DFT-r2SCAN gives Mg$_3$HfIn$_4$ [I4/mmm] a computed band gap with spin-orbit coupling of 0.00 eV.
DFT-r2SCAN predicts that Ce8MnS17 [C2/m] has a band centre from the Fermi level (filled shells, S 3p) of -2.69 eV.
r²SCAN+rVV10 gives La$_4$SiBiTe$_2$ [P2/m] a states at the Fermi level of 0.31 per eV per atom.
DFT-r2SCAN gives Ti4Co3Cu [Pmmm] a nearest neighbours (Ti–Co) of 2.57 Å and a nearest neighbours (Ti–Cu) of 2.61 Å.
r²SCAN+U predicts that BaYCoMnO$_5$ [Cm] has an electrons per atom (filled shells, Mn 3d) of 5.0, a band centre from the Fermi level (filled shells, Mn 3d) of -4.10 eV, an electrons per atom (filled shells, O 2p) of 5.1 and a band centre from the Fermi level (filled shells, O 2p) of -3.63 eV.
r²SCAN+U shifted to the HSE06 gap predicts that BaMnO4 [P212121] has a refractive index at 589 nm (along a) of 1.98, a refractive index at 589 nm (along b) of 1.37 and a refractive index at 589 nm (along c) of 1.80.
DFT-r2SCAN predicts that LaCo$_2$As$_2$ [I4/mmm] has a magnetisation of 0.27 T and a spin polarisation at Fermi level of -2 %. Experiment gives it a net moment of 0.176 μB/atom (with 1.98 Co atoms per formula unit, at 10 K, from the magnetisation in a field, on a polycrystal).
DFT-HSE06 gives KPdCl$_3$ [C2/m] a computed least direct gap of 3.13 eV and a computed band gap with spin-orbit coupling of 3.04 eV.